Simulation summary

In2Al (I4/mcm, no. 140) by SevenNet-l3i5 (machine-learned potential) (remark: doubtful: it relaxed to a cell whose proportions differ from the given one's by over 8%; without LO-TO splitting) → highest Γ-point phonon frequency 254 cm^-1
HfZrW2V4Ge4 (I4mm, no. 107) by HSE (remark: without LO-TO splitting) → highest Γ-point phonon frequency 348 cm^-1
MgTaCu4 (F-43m) by SevenNet-l3i5 (machine-learned potential) (remark: without LO-TO splitting) → highest Γ-point phonon frequency 361 cm^-1
GaScN2 (C2/m, no. 12) by SevenNet-0 (machine-learned potential) (remark: without LO-TO splitting) → highest Γ-point phonon frequency 724 cm^-1
BaPt2Zn2 (I4/mmm) by HSE (remark: without LO-TO splitting) → highest Γ-point phonon frequency 165 cm^-1
HfTi2AlB (P4/mmm) by GGA-PBEsol (remark: without LO-TO splitting) → highest Γ-point phonon frequency 702 cm^-1
Ge3O4 (P2_1/c, no. 14) by rVV10 (remark: without LO-TO splitting) → highest Γ-point phonon frequency 714 cm^-1
Ag2SiSe3 (P2_1/c, no. 14) by r²SCAN (remark: without LO-TO splitting) → highest Γ-point phonon frequency 461 cm^-1
K2Li2PtO4 (C2/m), -0.5% uniaxial strain along [001] by HSE (remark: without LO-TO splitting) → highest Γ-point phonon frequency 719 cm^-1
Mg4Al (Immm, no. 71) by EAM (force field) (remark: without LO-TO splitting) → highest Γ-point phonon frequency 268 cm^-1
AlNbO4 (F-43m, no. 216), same cell size and shape as GaNbO4 by r²SCAN (remark: without LO-TO splitting) → highest Γ-point phonon frequency 961 cm^-1
BiNbO4 (C2/c), +1% biaxial strain in the (001) plane by HSE (remark: without LO-TO splitting) → highest Γ-point phonon frequency 788 cm^-1; vs observed: unstrained BiNbO4 (Pnna): highest zone-centre phonon = 894 cm⁻¹ (powder, Raman scattering at room temperature)